monoclinic Cs₂H₂SSe (Pm) (on the lattice of Rb2H2SSe) was studied in revPBE0, where its calculated minimum direct band gap equals 4.946 eV.
Within DFT-PBEsol, tetragonal Cu₂CdSiTe₄ (I-42m) (on the lattice of Cu2ZnSiTe4) is found to have a calculated minimum direct band gap of 0.583 eV.
LaPbO2Br (I4mm) (+1% biaxial strain in the (001) plane) was studied in DFT-r2SCAN, where its calculated minimum direct band gap equals 3.588 eV.
Within DFT-HSE06, orthorhombic LaBiAl₂O₆ (Imm2) (-1.5% uniaxial strain along [100]) is found to have a calculated minimum direct band gap of 4.938 eV, a strain energy Es of 2.447 meV per atom and a σ (uniaxial, tension positive) of -4.863 GPa.
Within DFT-PBEsol, Na2Mg2PSb (P4mm) is found to have a calculated minimum direct band gap of 0.821 eV.
rhombohedral AgZnSH (R-3m) was studied in MS0, where its calculated minimum direct band gap equals 2.429 eV.
Pb3ZnSTe2Se (Pm) (-1.2% uniaxial strain along [001]) was studied in HSE03, where its calculated minimum direct band gap equals 1.107 eV.
tetragonal AgCaAsS₄ (I-4) was studied in GW (G0W0 from r2SCAN), where its calculated minimum direct band gap equals 3.340 eV.
Within DFT-HSE06, cubic ZrAuIn (F-43m) is found to have a calculated minimum direct band gap of 0.888 eV.
Within DFT-r2SCAN, In5P2AsSb2 (I-4m2) (remark: doubtful: the gap is so narrow that the bands may be crossed or inverted) is found to have a calculated minimum direct band gap of 0.103 eV.
Within rev-vdW-DF2, tetragonal ordered Hf₀.₅Ti₀.₅O₂ (I4₁md) (+3.6% uniaxial strain along [001]) is found to have a calculated minimum direct band gap of 2.309 eV.
cubic GaN (-2.4% biaxial strain in the (001) plane, other dimensions held) was studied in WC, where its calculated minimum direct band gap equals 1.843 eV. As measured, unstrained GaN (cubic, F-43m) has a band gap of 3.3 eV.
Within DFT-r2SCAN, tetragonal CsKMgSe₂ (I-4m2) is found to have a calculated minimum direct band gap of 2.163 eV.
hexagonal KZnAs (P-6m2) was studied in r2SCANh, where its calculated minimum direct band gap equals 1.315 eV.
Within r2SCANh, rhombohedral ordered Ga₀.₄Al₀.₂In₀.₄Sb (R3m) is found to have a calculated minimum direct band gap of 0.603 eV.
Within DFT-HSE06, tetragonal AuAlTe₂ (I-42d) is found to have a calculated minimum direct band gap of 1.151 eV.
Within PBEsol0, alpha-SnSe (Pnma) (+1.6% uniaxial strain along [100], other dimensions held) is found to have a calculated minimum direct band gap of 1.974 eV. In the lab, unstrained SnSe (orthorhombic, Pnma) shows a smallest direct gap of 1.2 eV (300 K).
Within HSE12s+SOC, SrCu2Te2 (I4/mmm) (+2.4% uniaxial strain along [100]) is found to have a calculated minimum direct band gap of 1.213 eV, a strain energy Es of 3.693 meV per atom and a σ (uniaxial, tension positive) of 1.953 GPa.
rhombohedral Bi2Se3 (R-3m) (-3% uniaxial strain along [0001]) was studied in HSEsol, where its calculated minimum direct band gap equals 0.551 eV. In experiments on unstrained Bi2Se3 (tetradymite, R-3m), the band gap is 0.27 eV (298 K).
Within RS-DDH, wurtzite MgSe is found to have a calculated minimum direct band gap of 4.244 eV. Measurements on MgSe (zinc blende, F-43m) find a band gap of 4.05 eV (300 K).
monoclinic AlGa₃GeO₈ (Cm) was studied in DFT-r2SCAN, where its calculated minimum direct band gap equals 3.449 eV.
Within r2SCAN+D4, monoclinic InSe (+3.38% shear strain between [010] and [100]) is found to have a calculated minimum direct band gap of 1.603 eV. Experimentally, unstrained InSe (rhombohedral, R3m) has a smallest direct gap of 1.35 eV.
rhombohedral Be₂Zn₅S₄Se₃ (R3m) was studied in B3LYP, where its calculated minimum direct band gap equals 3.163 eV.
PbSnO3 (R-3) was studied in DFT-r2SCAN, where its calculated minimum direct band gap equals 3.763 eV. When PbSnO3 (Fd-3m) is measured, the band gap is 2.8 eV (powder, UV-vis diffuse reflectance).